Computed values

* TaTi4C5 (R-3m): DFT (r2SCAN) volume 10.4 Å³/atom
* MoNi3Ge2Si2 (Pm): DFT-PBEsol density 7.412 g/cm³, mean distance to the nearest neighbour 2.353 Å, lattice constant a 5.584 Å, lattice constant b 3.110 Å, lattice constant c 6.108 Å, β of the conventional cell 90.84 °
* PdPt₃Te₄ (Cm), -1% isotropic strain within the (010) plane: DFT (LDA) calculated band gap 0.00 eV
* alpha-GeTe (R3m), +1.6% biaxial strain in the (11-20) plane: HSE06@PBE calculated band gap 0.54 eV; vs observed: unstrained GeTe (R3m): optical gap = 0.8 eV (crystalline, approximate absorption edge, probably Burstein-shifted above the true gap)
* spinel CdGa2O4 (Fd-3m), +1% biaxial strain in the (001) plane: GFN1-xTB (tight binding) energy relative to the unstrained cell 0.567 meV/atom, mean in-plane stress, positive in tension 0.717 GPa
* Mo₂Pd₂NiSi₄ (P3m1): MS2 (remark: doubtful: it includes the strain energy of another functional's geometry) energy of formation 0.10 eV/atom
* AuIn (P4/mmm): DFT-PBE density of states within about 0.2 eV of the Fermi level 0.417 states/eV per atom
* AlGaN2 (P4/mmm): PET-MAD-S 1.6 (machine-learned potential) volume 8.8 Å³/atom
* InB₂N₃ (P6₃/mcm): DFT (LDA) mean electron mass 0.33 m_e
* breithauptite (nickel antimonide) (P6₃/mmc): DFT-PBE density of states within about 0.2 eV of the Fermi level 0.539 states/eV per atom, mean Fermi velocity 5.951 10⁵ m/s
* LiMg4As3 (P-6m2): revPBE energy of formation -0.38 eV/atom
* alpha-quartz silica (P3₂21), ε_[1-100] = +1%, uniaxial: non-SCC DFTB (tight binding) volume 12.4 Å³/atom; vs observed: unstrained SiO2 (P3121): volume = 12.58 Å³/atom (diffraction)